Simulation summary

* intermetallic ScAu4 [I4/m]: DFT (PBEsol) (remark: without LO-TO splitting) top zone-centre optical mode 222 cm^-1
* O3-NaRhO2: DFT (PBEsol) CBM effective mass 0.84 m0
* lithium beryllium arsenide LiBeAs [P4/nmm], on the lattice of LiBeP: GW (G0W0@PBE) calculated smallest direct gap 2.017 eV
* Li3In2 [R-3m]: RPBE density of states within about 0.2 eV of the Fermi energy 0.203 states/eV per atom, intraband plasma frequency ωp (isotropic average) 5.506 eV, ab-plane unscreened plasma frequency 5.809 eV, Drude ħω_p (c-axis component) 4.843 eV, direction-averaged resistivity scaling figure of merit (ρ0λ) 16.83 10⁻¹⁶ Ω m², ab-plane ρ × λ 15.26 10⁻¹⁶ Ω m²
* cadmium sulfide (CdS) [P6_3mc], on the lattice of CdSe: DFT-LDA orientationally averaged effective hole mass (harmonic average) 0.256 m0; vs measured: unstrained CdS (wurtzite, P63mc): hole mass = 0.8 m_e
* Al2PAs [R-3m]: vdW-DF volume 18.6 Å³ per atom
* Pt1 Si1 [Pmma]: DFT (PBEsol) (remark: doubtful) mean Fermi velocity ⟨vF⟩ 6.320 10⁵ m/s
* B20 PtAl [P213]: PET-OMat-S (machine-learned potential) volume 14.8 Å³ per atom
* potassium tetrabromopalladate(II) (K2PdBr4) [P4/mmm], +2% uniaxial strain along [001]: SevenNet-l3i5 (machine-learned potential) strain energy 0.736 meV atom⁻¹, σ_uniaxial (tensile > 0) 0.324 GPa
* fluorite-type PtGa2 [Fm-3m]: PET-OMat-S (machine-learned potential) volume 18.2 Å³ per atom; vs measured: volume = 17.21 Å³/atom (diffraction)
* calcium carbide (CaC2) [I4/mmm], +2.4% biaxial strain in the (100) plane: PET-OMAD-S (machine-learned potential) min. optical phonon freq. at Γ (imag. as negative) 216.0 cm^-1
* rock-salt SrO [Fm-3m]: DFT-LDA volume 16.3 Å³ per atom; vs measured: volume = 17.19 Å³/atom (298 K, diffraction)
* magnesium aluminate spinel [Fd-3m], -1.5% biaxial strain in the (001) plane: DFT-LDA calculated smallest direct gap 5.232 eV
* lithium fluoride (LiF) [Fm-3m]: GW (G0W0@PBEsol) calculated smallest direct gap 13.49 eV; vs measured: band gap = 13.6 eV (NaCl structure)
* intermetallic YAg2 [I4/mmm]: DFT (PBEsol) theoretical density 8.236 g cm⁻³, average nearest-neighbor distance ⟨dNN⟩ 2.977 Å, a 3.672 Å, cell length c 9.109 Å, Y-site bond length averaged over the 10 nearest neighbours 3.022 Å; vs measured: a = 3.701, c = 9.201 Å (MoSi2 type)
* D019 Ni3Zr: DFT (PBEsol) theoretical density 8.791 g cm⁻³, average nearest-neighbor distance ⟨dNN⟩ 2.493 Å, a 5.236 Å, cell length c 4.253 Å, Zr-site bond length averaged over the 12 nearest neighbours 2.643 Å; vs measured: density = 8.3 g/cm³, a = 5.309, c = 4.303 Å (X-ray diffraction)
* gold (Au) [Im-3m]: DFT (PBEsol) (remark: doubtful) a 3.242 Å, average nearest-neighbor distance ⟨dNN⟩ 2.807 Å
* TiNbCAs [P4/mmm]: AM05 volume 13.8 Å³ per atom
* wurtzite boron nitride, -0.8% biaxial strain in the (11-20) plane: GFN1-xTB (tight binding) CBM effective mass 0.98 m0
* sodium magnesium arsenide NaMgAs [P4/nmm], +1% biaxial strain in the (001) plane: DFT (PBEsol) CBM effective mass 0.11 m0
* intermetallic MgAgBi [F-43m]: DFT-LDA E_form -0.17 eV atom⁻¹
* intermetallic WPt2 [Immm]: DFT (PBEsol) bulk elastic modulus 326 GPa
* intermetallic AuCuIn2 [P-3m1]: DFT-LDA density of states within about 0.2 eV of the Fermi energy 0.401 states/eV per atom, mean Fermi velocity ⟨vF⟩ 10.50 10⁵ m/s, intraband plasma frequency ωp (isotropic average) 8.385 eV, ab-plane unscreened plasma frequency 8.617 eV, Drude ħω_p (c-axis component) 7.899 eV, direction-averaged resistivity scaling figure of merit (ρ0λ) 8.265 10⁻¹⁶ Ω m²
* TiNiGe half-Heusler: DFT-LDA bulk elastic modulus 175 GPa
* cubic mercuric fluoride: r2SCAN meta-GGA orientationally averaged effective hole mass (harmonic average) 2.513 m0
* lutetium (Lu) [P6_3/mmc], -1% uniaxial strain along [0001]: r2SCAN meta-GGA density of states within about 0.2 eV of the Fermi energy 1.603 states/eV per atom, mean Fermi velocity ⟨vF⟩ 3.177 10⁵ m/s, intraband plasma frequency ωp (isotropic average) 4.181 eV, ab-plane unscreened plasma frequency 3.485 eV, Drude ħω_p (c-axis component) 5.306 eV, direction-averaged resistivity scaling figure of merit (ρ0λ) 10.01 10⁻¹⁶ Ω m²
* B2 RuTi [Pm-3m]: DFT (PBEsol) volume 14.1 Å³ per atom; vs measured: volume = 14.42 Å³/atom (diffraction)
* Cd1 Se1 Sn1 Te1 [P3m1]: PET-OMAD-S (machine-learned potential) volume 32.9 Å³ per atom
* HfTi3C4 [Pm-3m]: PET-OMAD-S (machine-learned potential) volume 10.6 Å³ per atom
* intermetallic RuIrAgCu [P3m1]: revPBE E_form 0.18 eV atom⁻¹
* In2 P1 Sb1 [R-3m]: DFT (PBEsol) C13 51.41 GPa, C33 93.39 GPa, C44 33.61 GPa, intraband plasma frequency ωp (isotropic average) 6.593 eV, ab-plane unscreened plasma frequency 6.744 eV, Drude ħω_p (c-axis component) 6.280 eV
* zirconium niobium carbide ZrNbC2 [Pmmn], 2 + 2 superlattice: DFT (PBEsol) volume 11.8 Å³ per atom